According to r²SCAN+rVV10, monoclinic C5H11KO8S (P21) has an average volume per atom of 9 Å3/atom. Measurements on C5H11KO8S (P21) find a volume of 8.87 Å³/atom (140 K, diffraction).
According to r²SCAN, orthorhombic Ni2CoFe3 (Cmmm) has an average volume per atom of 11 Å3/atom.